GGA-PBEsol gives Cd2HgZnS4 (space group P-4m2, #115) a ΔE_f of -0.6 eV per atom.
r²SCAN predicts that Sr2Mg2PdPtSi4 (space group C222, #21) (+1.5% biaxial strain in the (100) plane) has a longest Mg–neighbour distance in the first coordination sphere of 2.638 Å and a relative change in the (100) interplanar spacing of -0.998 %.
GGA-PBEsol gives KNi2Se2 (space group I4/mmm, #139) (at 12 GPa) a ρ_0λ along c of 22.26 10⁻¹⁶ Ω m².
HISS gives Bi12SnO20 (space group I23, #197) a calculated band gap of 4.2 eV. Experimentally, Bi12SnO20 (I23) has a band gap of 2.86 eV (powder, 295 K, diffuse reflectance).
PET-OMat-S (machine-learned potential) gives BaLaGa4 (space group P6/mmm, #191) a volume of 27 Å3/atom.
r²SCAN predicts that CdZn2O3 (space group P31m) has a volumetric mass density of 6.117 g/cc, a mean nearest-neighbor separation of 1.997 Å, a lattice parameter a of 5.801 Å, a c-axis lattice parameter of 5.424 Å and a mean Cd-site bond distance (CN = 4) of 2.172 Å.
r2SCAN+rVV10 gives SnO (space group P63mc) (remark: without LO-TO splitting) an ω_max(Γ) of 554 cm⁻¹.
GGA-PBEsol predicts that YGaV2O8 (space group I-4, #82) (remark: doubtful) has a m_e* of 3.09 m0.
GGA-PBEsol predicts that Li2ScYSe4 (space group P2/m, #10) has a lowest zone-center optical phonon frequency (negative if imaginary) of 72.80 cm⁻¹.
rVV10 predicts that HfTa2S5Se (space group P3m1, #156) has a lowest zone-center optical phonon frequency (negative if imaginary) of 21.18 cm⁻¹.
PET-MAD-S 1.6 (machine-learned potential) predicts that Nb3MoRu2 (space group Cmmm, #65) (-0.75% biaxial strain in the (001) plane) (remark: without LO-TO splitting) has an ω_max(Γ) of 233 cm⁻¹.
r²SCAN predicts that MgZr2N (space group R3m, #160) has a (ρλ)_ab of 14.62 10⁻¹⁶ Ω m² and a ρ_0λ along c of 21.38 10⁻¹⁶ Ω m².
GGA-PBEsol gives CaSnTe2 (space group R-3m) a Debye temperature from elastic constants of 223.0 K.
HSE gives CoGa2Se4 (space group I-42m, #121) (-1.5% biaxial strain in the (001) plane) a net magnetization of 0.0 μB/atom.
PET-MAD-S 1.6 (machine-learned potential) gives CdSbP (space group C2) (remark: without LO-TO splitting) an ω_max(Γ) of 412 cm⁻¹.
GGA-PBEsol gives CuHfSn (space group P63mc, #186) a resistivity ρ at 300 K of 33 μΩ cm.
SG4 predicts that Mg4NbS3O2 (space group Cm, #8) has a calculated band gap of 0.0 eV.
SevenNet-l3i5 (machine-learned potential) gives VSi2 (vanadium disilicide) (space group Fddd, #70) (-0.5% biaxial strain in the (100) plane) an E_strain of 0.590 meV/atom and an avg. in-plane stress (+ = tension) of -1.473 GPa.
GGA-PBEsol gives Mo2NiSi2 (space group P4/mbm, #127) a volume of 13 Å3/atom.
evGW@r2SCAN gives NaBaLaBr6 (space group P3, #143) a calculated band gap of 7.1 eV.
HSE predicts that Mg3CuAg2 (space group P4/mmm, #123) has a lowest zone-center optical phonon frequency (negative if imaginary) of 75.91 cm⁻¹.
GGA-PBEsol predicts that δ-Ni2Al3 has a lowest zone-center optical phonon frequency (negative if imaginary) of 203.2 cm⁻¹.
HSE gives Li2MnSnSe4 (space group I-4, #82) (+1.5% biaxial strain in the (001) plane) a volume of 26 Å3/atom.
vdW-DF-C09 predicts that MgCd3S3Se (space group Cm) has a hole effective mass (harmonic mean over directions) of 0.350 m0.
r²SCAN predicts that LiTaN2 (space group I-42d, #122) has an average lattice thermal conductivity at 300 K of 14.62 W/(m·K), a phonon thermal conductivity perpendicular to the c-axis at 300 K of 11.43 W/(m·K), a c-axis κ_lat at 300 K of 21.01 W/(m·K) and an average κ_L at 300 K (isotopically pure) of 14.67 W/(m·K).
GGA-PBEsol gives Cu2ZnSiS2Se2 (space group Fmm2, #42) (remark: doubtful) a direction-averaged optical dielectric constant of 8.873, an average lattice thermal conductivity at 300 K of 6.544 W/(m·K), an average κ_L at 300 K (isotopically pure) of 6.648 W/(m·K) and a static refractive index n(0) averaged over directions of 2.979.
B3PW91 predicts that HgGa4Sb4Te (space group R3m, #160) (+2% uniaxial strain along [11-20]) has a calculated lowest direct band-gap energy E_dir of 0.575 eV.
HSE gives Ag2Ga2SeSTe2 (space group C2) a calculated lowest direct band-gap energy E_dir of 1.438 eV.
GGA-PBEsol predicts that Nb2Si (space group I4/mcm, #140) has a ΔE_f of -0.6 eV per atom.
HSE gives NbIr (space group P4/mmm) (+1.6% biaxial strain in the (110) plane) a volume of 16 Å3/atom. Experiment gives unstrained NbIr (P4/mmm) a volume of 15.66 Å³/atom (diffraction).
r2SCAN+rVV10 gives Nb2Mn3Sn (space group R-3m, #166) (on the lattice of Nb2Mn3Ge) a net magnetization of 0.7 μB/atom.
PET-OMat-S (machine-learned potential) predicts that SnSi4 (space group C2/m) has a volume of 23 Å3/atom.